formula; symmetry; case; theory; remark; calculated band gap [eV]; measured
Hf3RhCu2; P4/mmm; -; WC; -; 0.00; -
K2Li2TiTe4; C222; -; r2SCAN; -; 1.31; -
CClN; Pmmn; at 3 GPa; HISS; -; 7.38; -
Na2MgSiSe4; I-42m; at the lattice parameters of Na2CdSiSe4; HSEsol; -; 2.85; -
AuAgSe4; P2/c; -; PBEsol; -; 0.00; -
K3Ag3Bi2; R-3m; -; PBEsol+SOC; -; 0.77; -
gamma-GaSe; R3m; +1.6% uniaxial strain along [1-100]; mBEEF; -; 1.46; unstrained GaSe (R3m): band gap 2.0 eV
InGa2N3; Imm2; under an applied pressure of 2.5 GPa; HSE06; -; 1.97; -
β-TeO3; -; +3% [0001] uniaxial strain; M06-SX; -; 3.14; unstrained TeO3 (R-3c): band gap 3.1 eV (reanalysis of a published diffuse reflectance spectrum)
Ba2ZnO3; Immm; -; r²SCAN+rVV10; -; 1.14; -
W2Zr2S7Se; P3m1; -; HSE06+D3(BJ); -; 0.00; -
Sr2Sc2O5; C2/m; on the lattice of Ba2Sc2O5; r²SCAN+D3(BJ); -; 3.86; -
rock-salt LiF; -; -; DD-r²SCANH; -; 15.55; optical gap 12.6 eV (lowest exciton)
Zr4Te3Se5; Cm; -; LDA; -; 0.00; -
Mo3S3Se2Te; Cm; +1.5% biaxial strain in the (001) plane, other dimensions held; HSE06+D3(BJ); -; 1.10; -
Zr2TaIr; P4_2/mmc; at the lattice parameters of Ti2TaIr; HSEsol; -; 0.00; -
Ba2Mn2FeCoP4; C222; at 3 GPa; HSEsol+SOC; -; 0.00; -
ordered Zr2Sn0.5Ge0.5; Imma; -; rSCAN; -; 0.00; -
Zr2AgAuZn2; P-6m2; at 2.5 GPa; HISS; -; 0.00; -
ordered ZnS0.25Te0.75; Cm; -; TASK; -; 2.09; -
Hf2ZrRh; P4/mmm; -; r²SCAN-L; -; 0.00; -
WTiSiGe3; C2; -; SCAN; -; 0.00; -
Si4C3Ge; P-43m; under an applied pressure of 4 GPa; MS2; -; 0.00; -
MgSn3O4; Pmm2; -; evGW@r²SCAN; -; 1.18; -
ordered Mg0.5Hg0.5Te; I-42d; under an applied pressure of 3 GPa; DD-RSH-CAM; -; 2.03; -
rhombohedral BaBiO3; R-3; -; HSE06; doubtful: the cell's symmetry or starting geometry may have kept it from a lower structure; 1.00; -
Sr2Co2GaGe; P4mm; -; HSE06; -; 0.00; -
NaLiRaSnSe4; I-4; ε = +3.6% along [001], all other strain components zero; HSE06; -; 2.86; -
Mg2CuGaSe4; I-42m; +0.8% [110] uniaxial strain; HISS+SOC; -; 2.60; -
YBiO2Se; I4mm; -; HISS; -; 2.73; -
Hf3N4; C2/m; -0.75% isotropic strain within the (001) plane; vdW-DF2; -; 1.10; unstrained Hf3N4 (I-43d): band gap 1.8 eV (at an unstated temperature, by x-ray absorption and emission)
kesterite Cu2ZnGeTe4; -; -2% [100] uniaxial strain; PBEsol; -; 0.00; -